Calculations on SrZrN2 [R-3m] (-1.6% biaxial strain in the (0001) plane) with BLYP yield a cell volume per atom of 14.9 Å³/atom.

With MACE-MPA-0+D3(BJ) (machine-learned potential), we obtain for As4S3Se3 [Cm] a cell volume per atom of 23.2 Å³/atom.

Calculations on W2Ta [Fmmm] with PET-OMat-S (machine-learned potential) yield a cell volume per atom of 16.8 Å³/atom.

Calculations on Zn3InAlO6 [R3m] (at 2.5 GPa) with PET-OMat-S (machine-learned potential) yield a cell volume per atom of 12.2 Å³/atom.

Calculations on Ag2IBr [Imma] with PBE+D3 yield a cell volume per atom of 26.3 Å³/atom.

With SevenNet-l3i5 (machine-learned potential), we obtain for HfSnO4 [P-4m2] a cell volume per atom of 11.7 Å³/atom.

With MACE-MPA-0 (machine-learned potential), we obtain for FeCoTe2 [Imm2] a cell volume per atom of 18.1 Å³/atom.

Experimentally, unstrained MoS2 (R3m) has a volume of 17.73 Å³/atom (diffraction). With PBE+D3(BJ), we obtain for 3R-molybdenum disulphide [R3m] (+2.25% equibiaxial strain in (0001)) a cell volume per atom of 17.7 Å³/atom.